Computed values

Task: estimate the r2SCAN+U result for Cl6MnRb2V (space group #225).
Answer: total magnetic moment per atom 0.80 μB/atom

Task: estimate the r2SCAN meta-GGA result for rhombohedral caesium lead fluoride.
Answer: theoretical band gap 4.09 eV

Q: What does r2SCAN meta-GGA give for Na2O3Rh (space group #12)?
A: The ΔEf is -1.41 eV/atom.

Q: What does r2SCAN meta-GGA give for CoMnRhS4 (space group #74)?
A: The largest atom-resolved magnetic moment is 3.98 Bohr magnetons, the saturation magnetic polarisation Js is 0.00 T and the magnetic energy difference ΔE = E_other − EFM (lowest-energy other order) is -62 meV per magnetic atom.

Task: estimate the r2SCAN meta-GGA result for Cl2K2O6 (space group #11).
Answer: total magnetic moment per atom 0.00 μB/atom

Task: estimate the r2SCAN meta-GGA result for Cd3LiRbS4 (space group #8).
Answer: total magnetic moment per atom 0.00 μB/atom

Q: What does r2SCAN+rVV10 give for Cu3Te2 (space group #99)?
A: The ΔEf is -0.04 eV/atom.

Q: What does r2SCAN meta-GGA give for BBeFe (space group #63)?
A: The shear modulus of elasticity is 148 GPa and the modulus of elasticity in tension is 352 GPa.

Task: estimate the DFT (PBE) result for CoIrLaSi2 (space group #119).
Answer: ΔEf -0.88 eV/atom

Task: estimate the DFT (PBE) result for Ba3HfS5 (space group I4/mcm).
Answer: cell volume per atom 29.2 Å3/atom

Q: What does HSE06 hybrid DFT give for tetragonal Br5CsPb2 (space group #140)?
A: The theoretical band gap is 3.87 eV.
In the lab, it shows an optical gap of 3.54 eV (tetragonal layered, powder, solid-state electronic absorption).

Q: What does r2SCAN meta-GGA give for EuTa2B6 (space group Immm)?
A: The shear modulus of elasticity is 162 GPa and the modulus of elasticity in tension is 388 GPa.